r2SCAN run on neodymium aluminate perovskite in R-3c finished: volume = 10.6 Å³/atom [lab value: volume = 10.69 Å³/atom (diffraction)]
r2SCAN run on Li2CuVSe2S2 in Pmm2 finished: volume = 23.7 Å³/atom
r2SCAN run on RbBiO3 in R-3 finished: volume = 18.4 Å³/atom
r2SCAN run on AlB2-type tungsten diboride in P6/mmm, no spin finished: volume = 8.8 Å³/atom [lab value: WB2 (P6/mmm): volume = 8.03 Å³/atom (diffraction)]
r2SCAN+U run on Cu3Ti3O8 in C2/m finished: volume = 15.9 Å³/atom
r2SCAN+U run on MgCrP2O7 in C2 finished: volume = 11.0 Å³/atom
PBEsol run on TiRuSi in P-62m finished: volume = 14.0 Å³/atom [lab value: TiRuSi (Ima2): volume = 14.16 Å³/atom (diffraction)]
r2SCAN run on sodium tetrafluoroberyllate in Ama2 finished: volume = 11.5 Å³/atom [lab value: Na2BeF4 (P21/c): volume = 12.51 Å³/atom (diffraction)]
r2SCAN+U+rVV10 run on TlPbMn2SeBr5 in P2_1/m finished: volume = 27.7 Å³/atom
r2SCAN run on CuB3SeS3 in C2/m finished: volume = 15.0 Å³/atom
r2SCAN run on AcGaO3 in R-3c finished: volume = 12.3 Å³/atom
r2SCAN+rVV10 run on BaBe8As2P4 in Immm finished: volume = 15.2 Å³/atom
r2SCAN+rVV10 run on K2CdPb in Cmcm finished: volume = 37.5 Å³/atom [lab value: K2CdPb (Ama2): volume = 38.04 Å³/atom (diffraction)]
r2SCAN+rVV10 run on HfBeGe in P63/mmc finished: volume = 14.5 Å³/atom
r2SCAN run on Y2O2S in Immm finished: volume = 19.4 Å³/atom
r2SCAN+U run on Nb2Mo2O11 in P-1 finished: volume = 14.1 Å³/atom
r2SCAN run on Ca3MgZn6N6F2 in R3m finished: volume = 12.1 Å³/atom
r2SCAN+rVV10 run on LiBe5(NO2)F12 in P1 finished: volume = 14.2 Å³/atom
r2SCAN+rVV10 run on Mg4GeTe5 in R-3m finished: volume = 26.3 Å³/atom
r2SCAN run on calcium peroxide in C2/c finished: volume = 12.7 Å³/atom
vdW-DF3-opt2 run on beryllium perrhenate in C2/m finished: volume = 13.9 Å³/atom
r2SCAN+U run on MoPO4 in Cmcm finished: volume = 11.8 Å³/atom
r2SCAN+rVV10 run on Cs2ZnSnTe4 in I-42m finished: volume = 37.5 Å³/atom
r2SCAN run on marcasite-type OsP2 in Pnnm finished: volume = 14.8 Å³/atom [lab value: volume = 14.45 Å³/atom (120 K, diffraction)]